Computed values

Formula & Symmetry & System & expt. & Theory & Remark & Result \\
\hline
ordered FrNa$_{0.5}$Li$_{1.5}$P & Pm & - & - & r²SCAN & - & formation energy -0.54 eV per atom \\
Mo$_4$Ta$_5$ (100) surface & I4/mmm & t$_{film}$ = 4.8 Å & - & HSE & - & work function 3.63 eV \\
Pd$_9$PtZn$_2$ & P4/mmm & Ni-for-Pd substitution (site 1 of 4), 1/36 substitution & - & r²SCAN & doubtful & near-E$_F$ spin polarization -17.69 %; total magnetic moment per cell 8.284 μB \\
Br$_2$HTl (100) surface & I4/mcm & t$_{film}$ = 7.3 Å & - & TASK & - & EA 1.74 eV \\
TaVWSi6 & Fmm2 & (010) surface, 4.0 Å film & - & GGA-PBEsol & - & surface energy 2.41 J m-2 \\
ordered TaNbSe$_{1.5}$S$_{1.5}$ & Pm & - & - & PET-OMat-S (machine-learned potential) & - & G$_{Hill}$ 39.36 GPa; polycrystalline Young's modulus (Hill) 100.4 GPa; maximum phonon frequency at Γ (simulation cell) 381.8 cm⁻¹; formation energy referenced to the Pm phases of Nb$_4$Se$_3$S$_3$ and Ta$_4$Se$_3$S$_3$ -4.601 meV/atom; Voigt-Reuss-Hill Poisson ratio ν$_{VRH}$ 0.276; longitudinal wave speed c$_L$ in a polycrystal 4.123 km s⁻¹ \\
TiBr$_2$I & Cmcm & - & - & r2SCAN+D3(BJ) & doubtful: it includes the strain energy of another functional's geometry & formation energy -1.48 eV per atom \\
tetragonal lanthanum vanadate & I4$_1$/amd & - & LaVO4 (monoclinic monazite, P21/c): band gap 3.4 eV (powder, 300 K, diffuse reflectance) & r²SCAN & - & theoretical band gap E$_g$ 3.41 eV \\
Al$_2$Co$_3$W (110) surface & P4/mmm & t$_{film}$ = 5.8 Å & - & HSE & - & density of states within about 0.2 eV of the Fermi energy 0.481 states/eV per atom \\
scheelite-type GeO$_4$U (001) surface & - & t$_{film}$ = 5.5 Å & - & PBEsol+SOC & - & EA 4.24 eV \\
inverse Heusler CoFe$_2$Si & - & - & - & r²SCAN & - & density of states within about 0.2 eV of the Fermi energy 0.522 states/eV per atom; average Fermi velocity 3.855 10⁵ m/s; near-E$_F$ spin polarization -9.16 %; maximum site-projected spin moment 2.827 μB \\
Heusler AlCu$_2$Ti & - & Sb-for-Cu substitution, 1/16 substitution & - & DFT-LDA & - & density of states within about 0.4 eV of the Fermi energy 0.531 states/eV per atom \\
La2IrPt3Ga4 & C222 & Zn substituting for Ga (site 2 of 3), 1 in 12 & - & rev-vdW-DF2 & doubtful: it includes the strain energy of another functional's geometry & ΔE$_{sub}$ 0.43 eV \\
AgCu$_6$ (100) surface & Immm & t$_{film}$ = 5.3 Å & - & GGA-PBEsol & - & surface energy 1.76 J m-2 \\
CaRhF6 & R-3 & - & - & HSE & doubtful: it relaxed to a cell whose proportions differ from the given one's by over 8% & theoretical widest band gap in the vicinity of the Fermi level 2.246 eV; theoretical HOMO-LUMO energy gap ΔE$_{HL}$ 2.246 eV; maximum site-projected spin moment 0.687 μB \\
AlCuPt$_2$ & P4/mmm & Sn-for-Al substitution, 1/8 substitution & - & HSE & - & ΔE$_{sub}$ 1.56 eV \\
AuGa (10$\bar{1}$0) surface & P6$_3$/mmc & t$_{film}$ = 10.0 Å & - & r²SCAN & - & surface energy 0.79 J m-2 \\
ordered Cd$_{0.5}$Zn$_{0.5}$Se (100) surface & Pmn2$_1$ & t$_{film}$ = 6.2 Å & - & HSE & - & EA 3.59 eV \\
AuCsSe$_3$ & C2/c & - & volume 31.67 Å³/atom (diffraction) & HSE & - & volume 35.0 Å^3/atom \\
N$_6$Zn & C2 & - & - & GGA-PBEsol & - & harmonic mean of the directional hole effective masses 1.768 m₀ \\
Ca4GeTe4S & I4 & - & - & PET-OMAD-S (machine-learned potential) & - & B$_0$ 41 GPa \\
fluorite-type nickel disilicide (311) surface & - & t$_{film}$ = 9.8 Å & - & r²SCAN & - & surface energy 1.46 J m-2 \\
AlB2-type chromium diboride & - & Ti-for-Cr substitution, 1/8 substitution & - & r2SCAN+rVV10 & doubtful: it includes the strain energy of another functional's geometry & ΔE$_{sub}$ -2.35 eV \\
Hf3Ir2CuAl3 & P-62m & (10-10) surface, 18.6 Å film & - & v2-sregTM & - & density of states within about 0.2 eV of the Fermi energy 0.512 states/eV per atom \\